tetragonal ordered Cd₀.₅Hg₀.₅O [#123], +2.4% (001) biaxial strain
functional: GGA-PBE
volume: 14.5 Å³ per atom
measured: unstrained Cd0.5Hg0.5O (C2/m): volume = 15.04 Å³/atom (diffraction)

geikielite (MgTiO₃) [#148]
functional: PW91
volume: 10.5 Å³ per atom
measured: volume = 10.25 Å³/atom (diffraction)

Pt2Pd2GeSi3 [Pm]
functional: PET-OMat-S (machine-learned potential)
formation energy: -0.56 eV per atom

3R-MoS2 [R3m], -0.5% biaxial strain in the (0001) plane
functional: PBE+D3(BJ)
volume: 17.0 Å³ per atom
measured: unstrained MoS2 (R3m): volume = 17.68 Å³/atom (diffraction)